- strontium europium zirconium oxide SrEuZr2O6 in Cmmm, No. 65: r2SCAN (remark: the magnetic order is undecided) maximum magnetic moment on an individual atom 6.77 Bohr magnetons, net magnetization 0.00 T, abs(P(E_F)) 0.0 %, magnetic energy difference ΔE = E_other − E_FM (lowest-energy other order) -1 meV per magnetic atom
- Mn2Cr4Te7Se in R3m, No. 160: r2SCAN maximum magnetic moment on an individual atom 4.26 Bohr magnetons, net magnetization 0.69 T, abs(P(E_F)) 100 %, magnetic energy difference ΔE = E_other − E_FM (lowest-energy other order) 18 meV per magnetic atom
- GdLuAsS in R3m: r2SCAN maximum magnetic moment on an individual atom 7.03 Bohr magnetons, net magnetization 0.00 T, abs(P(E_F)) 0.0 %, magnetic energy difference ΔE = E_other − E_FM (lowest-energy other order) -9 meV per magnetic atom
- CdCl2-type NiBr2 in R-3m: r²SCAN+rVV10 maximum magnetic moment on an individual atom 1.53 Bohr magnetons, net magnetization 0.00 T, magnetic energy difference ΔE = E_other − E_FM (lowest-energy other order) -1.8 meV per magnetic atom; vs expt.: ordered moment 2 μB (for Ni)
- calcium iron oxide Ca2Fe2O5 in Ima2, No. 46: PBEsol maximum magnetic moment on an individual atom 3.35 Bohr magnetons, net magnetization 0.00 T, magnetic energy difference ΔE = E_other − E_FM (lowest-energy other order) -192 meV per magnetic atom; vs expt.: Ca2Fe2O5 (Pnma): ordered moment 4.5 μB (for Fe, 4.2 K)
- Sr2Ir2Zn in Immm: r2SCAN maximum magnetic moment on an individual atom 0.38 Bohr magnetons, net magnetization 0.00 T, abs(P(E_F)) 0.0 %, magnetic energy difference ΔE = E_other − E_FM (lowest-energy other order) -0.3 meV per magnetic atom
- barium copper manganese sulfide BaCuMnS3 in Cmcm, No. 63: r2SCAN maximum magnetic moment on an individual atom 4.01 Bohr magnetons, net magnetization 0.38 T, abs(P(E_F)) 97 %, magnetic energy difference ΔE = E_other − E_FM (lowest-energy other order) 15.1 meV per magnetic atom
- lithium bismuth osmium oxide LiBi2OsO6 in R3, No. 146: HSE06 maximum magnetic moment on an individual atom 1.37 Bohr magnetons, net magnetization 0.00 T, magnetic energy difference ΔE = E_other − E_FM (lowest-energy other order) -29 meV per magnetic atom
- GdYB4C4 in P4/m, No. 83: r2SCAN maximum magnetic moment on an individual atom 6.99 Bohr magnetons, net magnetization 0.80 T, abs(P(E_F)) 2 %, magnetic energy difference ΔE = E_other − E_FM (lowest-energy other order) 4 meV per magnetic atom
- cesium chromium chloride CsCrCl3 in I4/mcm, No. 140: r²SCAN+U maximum magnetic moment on an individual atom 3.48 Bohr magnetons, net magnetization 0.35 T, magnetic energy difference ΔE = E_other − E_FM (lowest-energy other order) 1 meV per magnetic atom; vs expt.: CsCrCl3 (phase not stated): ordered moment 3.2 μB (for Cr, neutron diffraction)
- romanechite-type Na2Mn5O10: r²SCAN+U maximum magnetic moment on an individual atom 3.34 Bohr magnetons, net magnetization 1.04 T, magnetic energy difference ΔE = E_other − E_FM (lowest-energy other order) 5 meV per magnetic atom
- zirconium chromium rhodium carbide ZrCrRh6C in F-43m, No. 216: PBE maximum magnetic moment on an individual atom 2.85 Bohr magnetons, net magnetization 0.21 T, abs(P(E_F)) 25 %, magnetic energy difference ΔE = E_other − E_FM (lowest-energy other order) 193 meV per magnetic atom
- MgMnHF3 in Cc, No. 9: r²SCAN+U maximum magnetic moment on an individual atom 3.92 Bohr magnetons, net magnetization 0.00 T, magnetic energy difference ΔE = E_other − E_FM (lowest-energy other order) -26.6 meV per magnetic atom
- cesium thorium uranium telluride Cs2ThUTe6 in Fm-3m, No. 225: r²SCAN+rVV10 (remark: the magnetic order is undecided) maximum magnetic moment on an individual atom 1.48 Bohr magnetons, net magnetization 0.02 T, abs(P(E_F)) 2 %, magnetic energy difference ΔE = E_other − E_FM (lowest-energy other order) -11 meV per magnetic atom
- K2CrBr4 in Cmce: r²SCAN+rVV10 (remark: the magnetic order is undecided) maximum magnetic moment on an individual atom 3.57 Bohr magnetons, net magnetization 0.21 T, magnetic energy difference ΔE = E_other − E_FM (lowest-energy other order) 0.0 meV per magnetic atom
- magnesium manganese arsenide MgMn2As2 in P-4m2, No. 115: r2SCAN maximum magnetic moment on an individual atom 4.00 Bohr magnetons, net magnetization 0.00 T, magnetic energy difference ΔE = E_other − E_FM (lowest-energy other order) -444 meV per magnetic atom
- zinc manganese telluride ZnMn2Te4 in Fd-3m, No. 227: r2SCAN maximum magnetic moment on an individual atom 4.13 Bohr magnetons, net magnetization 0.49 T, abs(P(E_F)) 99 %
- manganese iridium phosphide MnIrP in Pnma, No. 62: r2SCAN maximum magnetic moment on an individual atom 3.66 Bohr magnetons, net magnetization 1.01 T, abs(P(E_F)) 2 %, magnetic energy difference ΔE = E_other − E_FM (lowest-energy other order) 51 meV per magnetic atom
- vanadium technetium iodide VTcI6 in P31m, No. 157: r²SCAN+rVV10 maximum magnetic moment on an individual atom 2.24 Bohr magnetons, net magnetization 0.00 T, magnetic energy difference ΔE = E_other − E_FM (lowest-energy other order) -97 meV per magnetic atom
- SrCr3O4 in Pm-3n: r²SCAN+U maximum magnetic moment on an individual atom 2.91 Bohr magnetons, net magnetization 0.00 T
- Li-Ti-Mn-Al compound LiTi2Mn2Al in C2/m, No. 12: r2SCAN maximum magnetic moment on an individual atom 3.40 Bohr magnetons, net magnetization 0.43 T, abs(P(E_F)) 15 %
- LiMnF4 in R3: r²SCAN+U (remark: the magnetic order is undecided) maximum magnetic moment on an individual atom 3.24 Bohr magnetons, net magnetization 0.00 T, magnetic energy difference ΔE = E_other − E_FM (lowest-energy other order) 0.0 meV per magnetic atom
- Mn4AsBr5 in C2/m, No. 12: HSE06+D3 maximum magnetic moment on an individual atom 4.45 Bohr magnetons, net magnetization 0.00 T, magnetic energy difference ΔE = E_other − E_FM (lowest-energy other order) -69 meV per magnetic atom
- holmium cobalt protactinium oxide Ho2CoPa4O14 in C2, No. 5: r²SCAN+U (remark: 4f moments left out) maximum magnetic moment on an individual atom 2.69 Bohr magnetons, net magnetization 0.00 T, magnetic energy difference ΔE = E_other − E_FM (lowest-energy other order) -1 meV per magnetic atom